When CrMn3Ni2 (space group No. 38) (+1.6% biaxial strain in the (001) plane) is calculated with MEAM (force field), the volume per atom is 12.1 Å^3/atom.
We ran OFR2 on Ti2PtCuAl2 (space group No. 187) (-1.6% uniaxial strain along [1-100]) and found that its electronic density of states near the Fermi level (within about 0.2 eV) is 0.875 states/eV per atom.
When Lu2NBi (space group No. 129) (at 2 GPa) is calculated with SOGGA, the volume per atom is 20.5 Å^3/atom.
When Zr2NiSi (space group Pmmn) is calculated with PET-MAD-S 1.6 (machine-learned potential), the energy relative to the ordered Pmma structure is -117.7 meV atom⁻¹.
When Sn3Si (space group No. 51) is calculated with r2SCAN+rVV10 (remark: doubtful: it includes the strain energy of another functional's geometry), the heat of formation is 0.11 eV atom⁻¹.
When V2Pt3Zn (space group No. 123) (+1.6% biaxial strain in the (110) plane) is calculated with SCAN, the electronic density of states near the Fermi level (within about 0.2 eV) is 0.538 states/eV per atom.
We ran r2SCAN+rVV10 on tungsten ditelluride (space group No. 64) (on the lattice of MnTe2) and found that its electronic density of states near the Fermi level (within about 0.2 eV) is 0.404 states/eV per atom.
When dry ice (carbon dioxide) (at 1.5 GPa) is calculated with r2SCAN+D3(BJ), the volume per atom is 12.5 Å^3/atom. Experimentally, CO2 (Pa-3) at ambient pressure has a volume of 14.82 Å³/atom (150 K, diffraction).